First-principles data

We ran PBEsol on orthorhombic La3Bi2Te(100) (Immm, No. 71) (slab thickness = 9.2 Å) and found that its surface energy σ is 0.94 J/m².
We ran r2SCAN on monoclinic Bi3GaO6(001) (P21/c, No. 14) (slab thickness = 8.1 Å) and found that its surface energy σ is 0.28 J/m².
When monoclinic Bi3SbSe6(010) (P21/m, No. 11) (slab thickness = 4.1 Å) is calculated with MACE-MPA-0 (machine-learned potential), the surface energy σ is 0.20 J/m².
We ran r2SCAN on Hf incorporated on the Zr sublattice (HfZr) (14-fold site) in orthorhombic Zr3AlN (Cmcm, No. 63) (1/18 substitution) and found that its near-Fermi-level density of states (DOS, window half-width ≈ 0.4 eV) is 0.542 states/eV per atom.
When B incorporated on the Be sublattice (BBe) in tetragonal Li2BeSiTe4 (I-4, No. 82) (1/4 substitution) is calculated with HSE06, the calculated width of the largest electronic gap close to E_F is 1.945 eV and the calculated electronic gap between occupied and empty levels is 0.000 eV.
When a (110)-oriented slab of Ta4VMo (film thickness ~9 Å) is calculated with TM, the near-Fermi-level density of states (DOS, window half-width ≈ 0.2 eV) is 1.047 states/eV per atom.
We ran GW (G0W0@r2SCAN) on Pb substituting for Sn in SrSnO3 (R-3c) (1 in 8) and found that its calculated width of the largest electronic gap close to E_F is 3.197 eV and its calculated electronic gap between occupied and empty levels is 3.197 eV. In the lab, undoped SrSnO3 (Pnma) shows a band gap of 3.9 eV (powder, 295 K, UV-Vis-NIR reflectance).
When inverse perovskite Ba3PbO is calculated with r2SCAN, the atomic volume is 33.0 Å3/atom. As measured, Ba3PbO (Pm-3m) has a volume of 32.54 Å³/atom (diffraction).
We ran HSE06 on the (101) surface of TlSe-type TlInTe2 (I4/mcm) (5.4 Å film) and found that its calculated band gap E_g is 1.51 eV. Measurements on bulk TlInTe2 (I4/mcm) find a band gap of 0.86 eV (indirect).
We ran r2SCAN on Nb incorporated on the Ti sublattice (NbTi) (12-fold site) in rhombohedral TiW (R3, No. 146) (1/16 substitution) and found that its near-Fermi-level density of states (DOS, window half-width ≈ 0.4 eV) is 0.953 states/eV per atom.
When W incorporated on the In sublattice (WIn) in zinc blende InAs (F-43m, No. 216) (1/16 substitution) is calculated with SevenNet-l3i5 (machine-learned potential), the substitution energy is 2.63 eV.
We ran revTPSS on monoclinic AgSbTe2(010) (C2/m, No. 12) (slab thickness = 8.6 Å) (remark: doubtful: it includes the strain energy of another functional's geometry) and found that its surface energy σ is 0.34 J/m².
We ran HSE06 on tetragonal Fe5Pt3PdNi(110) (P4mm, No. 99) (slab thickness = 3.8 Å) and found that its spin polarization near the Fermi level is -43.51 % and its largest on-site spin moment is 3.529 μB.
We ran HSE06 on monoclinic ScSe2(001) (C2/m, No. 12) (slab thickness = 20.9 Å) and found that its ionisation energy is 5.52 eV.
We ran r2SCAN on orthorhombic SnGe2Se2Te(110) (Cmc21, No. 36) (slab thickness = 17.1 Å) and found that its surface energy σ is 0.07 J/m².
When Na incorporated on the Ca sublattice (NaCa) in hexagonal Ca2PdAl3 (P63/mmc, No. 194) (1/12 substitution) is calculated with rev-vdW-DF2 (remark: doubtful: it includes the strain energy of another functional's geometry), the substitution energy is 0.97 eV.
We ran BEEF-vdW on monoclinic Sr3In4Al2 (C2/m, No. 12) (remark: doubtful: it includes the strain energy of another functional's geometry) and found that its E_f is -0.32 eV atom⁻¹.
We ran HSE06 on the (100) surface of SrTiN2 (P4/nmm) (5.8 Å film) and found that its surface energy σ is 1.37 J/m².
When a (10-10)-oriented slab of CuSe2 (~10 Å thick, outermost Se replaced by S) is calculated with PBEsol, the work function φ is 5.22 eV.
When tetragonal SrRh2Zn2(100) (I4/mmm, No. 139) (slab thickness = 10.6 Å) is calculated with r2SCAN+D3(BJ)-ATM, the surface energy σ is 1.40 J/m².
When a neutral vacant Al site (VAl) in tetragonal MgAl2GeN4 (I-42m, No. 121) (supercell of 40 atoms) is calculated with SCAN, the calculated width of the largest electronic gap close to E_F is 2.377 eV and the calculated electronic gap between occupied and empty levels is 0.683 eV.
We ran HSE06 on tetragonal Rb2MgI4 (I4/mmm, No. 139) and found that its E_f is -1.49 eV atom⁻¹.
We ran HSE06+D3(BJ) on N incorporated on the S sublattice (NS) in orthorhombic MoSTe (Pnma, No. 62) (1/8 substitution) (remark: doubtful: it includes the strain energy of another functional's geometry) and found that its substitution energy is 2.01 eV.
We ran LAK on monoclinic AlNbO4(110) (C2/c, No. 15) (slab thickness = 8.6 Å) and found that its ionisation energy is 6.58 eV.
We ran PBEsol on NbCo (Pmma) and found that its atomic volume is 13.7 Å3/atom.
When tetragonal MgSc3Ir2(110) (P4/mmm, No. 123) (slab thickness = 6.6 Å) is calculated with HSE06, the calculated band gap E_g is 0.00 eV.
When a neutral vacant Cl site (VCl) in a sheet of CoCl3 (supercell of 32 atoms) is calculated with mBEEF (remark: doubtful), the CBM depth below vacuum is 6.82 eV.
When a neutral Ti-on-Y antisite defect (TiY) in tetragonal Mg6YTi (P4/mmm, No. 123) (vs. pure elements, 32 atoms/cell) is calculated with HSE06 (remark: doubtful: it includes the strain energy of another functional's geometry), the defect formation enthalpy ΔH_f is 0.92 eV.
We ran r2SCAN on Nb substituting for Ta in Ta2Mo9 (P-1) (1 in 6) and found that its lattice parameter a is 3.175 Å, its unit-cell edge length b is 7.098 Å, its c-axis lattice parameter is 8.247 Å, its average bond length at the dopant site (8 nearest neighbors) is 2.775 Å and its volume change per atom is 0.022 %.
When monoclinic Y6AsSe5(010) (C2/m, No. 12) (slab thickness = 6.0 Å) is calculated with GAM (remark: doubtful: it includes the strain energy of another functional's geometry), the surface energy σ is 0.69 J/m².
When the (101) surface of Fe5Co3Pt2 (P4/mmm) (10.8 Å film) is calculated with HISS, the near-Fermi-level density of states (DOS, window half-width ≈ 0.2 eV) is 0.206 states/eV per atom, the spin polarization near the Fermi level is -2.15 % and the largest on-site spin moment is 3.501 μB.
We ran r2SCAN on a neutral vacant Au site (VAu) (site 3 of 3) in tetragonal Sr2Au4ZnGe3 (P-4m2, No. 115) (vs. pure elements, 30 atoms/cell) and found that its defect formation enthalpy ΔH_f is 1.36 eV.